{"compound": "ZrNi6Al", "space_group": "P4/mmm", "system": "+3% biaxial strain in the (110) plane", "method": "r²SCAN", "lowest optical phonon at the zone centre (negative if imaginary) [cm⁻¹]": 128.1}
{"compound": "K₂AuAs", "space_group": "Cmcm, orthorhombic", "method": "PBEsol", "electron effective mass [m_e]": 0.27}
{"compound": "IrAgCu3", "space_group": "Cm", "method": "LDA", "density of states within about 0.2 eV of the Fermi level [states/eV per atom]": 0.527}
{"compound": "ordered AuBr₁.₅Cl₀.₅", "space_group": "Pm, monoclinic", "system": "at 8 GPa", "method": "LDA", "density of states within about 0.2 eV of the Fermi level [states/eV per atom]": 0.446}
{"compound": "PtAg₃", "space_group": "Pm-3m, cubic", "system": "at 8 GPa", "method": "PBEsol", "computed band gap [eV]": 0.0}
{"compound": "SrNiGeN", "space_group": "P4/nmm, tetragonal", "method": "HSE06", "remark": "doubtful: it includes the strain energy of another functional's geometry", "formation energy [eV/atom]": -0.5}
{"compound": "B4 magnesium selenide", "system": "+2% biaxial strain in the (0001) plane, other dimensions held", "method": "r²SCAN", "remark": "without LO-TO splitting", "highest zone-center phonon [cm-1]": 280}
{"compound": "Ca2PdSn", "space_group": "P4/mmm", "method": "PET-OMAD-S (machine-learned potential)", "volume [Å³/atom]": 24}
{"compound": "B1 strontium sulfide", "method": "PBE0-1/3", "computed band gap [eV]": 4.7, "experiment": "band gap 4.1 eV (298 K)"}
{"compound": "YFe₂Ga₂C", "space_group": "P4/mmm, tetragonal", "system": "-3% biaxial strain in the (001) plane", "method": "HSE06", "volume [Å³/atom]": 13}
{"compound": "CoNiGe₄", "space_group": "R-3m, rhombohedral", "method": "r²SCAN", "formation energy [eV/atom]": -0.1}
{"compound": "AgRhS₂", "space_group": "P-3m1, trigonal", "method": "r²SCAN", "electron effective mass [m_e]": 0.24}
{"compound": "tin dioxide", "space_group": "P2₁/c, monoclinic", "method": "PET-OMat-S+D3(BJ) (machine-learned potential)", "volume [Å³/atom]": 12, "experiment": "SnO2 (P42/mnm): volume 11.92 Å³/atom (diffraction)"}
{"compound": "ThOHBr", "space_group": "R-3m, rhombohedral", "system": "on the lattice of ThOHCl", "method": "HSE06+D3(BJ)", "remark": "without LO-TO splitting", "highest zone-center phonon [cm-1]": 1376}
{"compound": "GaAl3P3Sb", "space_group": "Cm", "system": "-3% uniaxial strain along [010], other dimensions held", "method": "LDA", "remark": "doubtful: the gap is so narrow that the bands may be crossed or inverted", "computed smallest direct gap [eV]": 0.067}
{"compound": "Ca₂CN₂BrI", "space_group": "Cm, monoclinic", "method": "PBEsol", "bulk modulus [GPa]": 22}